HfMo2 (Fd-3m): theory against experiment

### Volume
| source | value | notes |
|---|---|---|
| MACE-MPA-0 (a learned potential that was trained on PBE), at its own relaxed structure and not DFT's | 17.92 Å³/atom | calculated |
| rVV10+SOC | 18.38 Å³/atom | calculated |
| PBE0 | 17.8 Å³/atom | calculated |
| WC | 17.7 Å³/atom | calculated |
| DFT (PBEsol) | 17.53 Å³/atom | calculated |
| SCAN | 17.65 Å³/atom | calculated |
| HSE06 hybrid DFT | 17.77 Å³/atom | calculated |
| r2SCAN meta-GGA | 17.94 Å³/atom | calculated |
| DFT-LDA | 17.17 Å³/atom | calculated |
| optB88-vdW | 17.98 Å³/atom | calculated |
| HSEsol | 17.41 Å³/atom | calculated |
| DFT (PBE) | 18.08 Å³/atom | calculated |
| optB86b-vdW | 17.74 Å³/atom | calculated |
| AM05 | 17.45 Å³/atom | calculated |
| measured | 17.93 Å³/atom | diffraction |
| measured | 18.13 Å³/atom | diffraction |

### Lattice constant a
| source | value | notes |
|---|---|---|
| SCAN | 7.51 Å | calculated |
| r2SCAN+D4 | 7.537 Å | calculated |
| HSEsol | 7.476 Å | calculated |
| optB86b-vdW | 7.523 Å | calculated |
| DFT (PBE) | 7.571 Å | calculated |
| revPBE | 7.605 Å | calculated |
| r2SCAN meta-GGA | 7.549 Å | calculated |
| r2SCAN+rVV10 | 7.531 Å | calculated |
| DFT-LDA | 7.442 Å | calculated |
| BEEF-vdW | 7.576 Å | calculated |
| PBE0 | 7.531 Å | calculated |
| DFT (PBEsol) | 7.493 Å | calculated |
| LAK | 7.64 Å | calculated |
| HSE06 hybrid DFT | 7.506 Å | calculated |
| measured | 7.55 Å | diffraction |
| measured | 7.56 Å | C15 Cu2Mg type |

### Formation energy
| source | value | notes |
|---|---|---|
| r2SCANh | -0.167 eV/atom | calculated |
| DFT-LDA | -0.155 eV/atom | calculated |
| PET-MAD (a learned potential that was trained on r2SCAN), at its own relaxed structure and not DFT's | -0.163 eV/atom | calculated |
| RPA, on the r2SCAN structure | -0.13 eV/atom | calculated |
| r2SCAN-L | -0.158 eV/atom | calculated |
| HSE06 hybrid DFT | -0.153 eV/atom | calculated |
| PBE0 | -0.155 eV/atom | calculated |
| r2SCAN meta-GGA | -0.166 eV/atom | calculated |
| OFR2 | -0.155 eV/atom | calculated |
| DFT (PBE) | -0.163 eV/atom | calculated |
| rev-vdW-DF2 | -0.151 eV/atom | calculated |
| r2SCAN+rVV10, corrected for spin-orbit coupling | -0.165 eV/atom | calculated |
| HSE06, corrected for spin-orbit coupling | -0.155 eV/atom | calculated |
| DFT (PBEsol) | -0.159 eV/atom | calculated |
| measured | -19.2 kJ/mol, or -0.06633 eV/atom | formation enthalpy, powder, high-temperature direct synthesis calorimetry |